Within DFT (r2SCAN), intermetallic Ti$_{2}$RhAl(101) surface in I4/mmm is found to have a surface energy of 1.9 J/m². The (010) facet of SnVO$_{4}$ (tin vanadium oxide) in Cmmm was studied in DFT (r2SCAN), where its E$_{ads}$(CO) on a metal or metalloid ion equals -0.35 eV. MgZn$_{2}$S$_{3}$ (magnesium zinc sulfide) in Imm2 was studied in hybrid DFT (HSE06), where its total magnetic moment per atom equals 0.0 μB/atom. Within hybrid DFT (HSE06), Na$_{8}$Tl$_{7}$PbNi$_{8}$F$_{48}$ in P312 is found to have a volume of 14 Å^3/atom. Within DFT (r2SCAN), La$_{16}$ReO$_{16}$Se$_{3}$S$_{8}$ in Cm is found to have a formation energy from the elements of -3.0 eV per atom. EuLu$_{2}$O$_{4}$ (europium lutetium oxide) in Pnma was studied in DFT (r2SCAN), where its volume equals 14 Å^3/atom. Within DD-r2SCANH with spin-orbit coupling, Sr$_{3}$Cu$_{2}$Sc$_{2}$O$_{5}$S$_{2}$ in I4/mmm is found to have a calculated electronic band gap of 3.7 eV. As measured, Sr3Cu2Sc2O5S2 (I4/mmm) has a band gap of 3.3 eV (polycrystal, 295 K, diffuse reflectance). The (301) surface of Cu2Au6Ga in P42/mnm was studied in DFT (r2SCAN), where its electron work function equals 5.0 eV.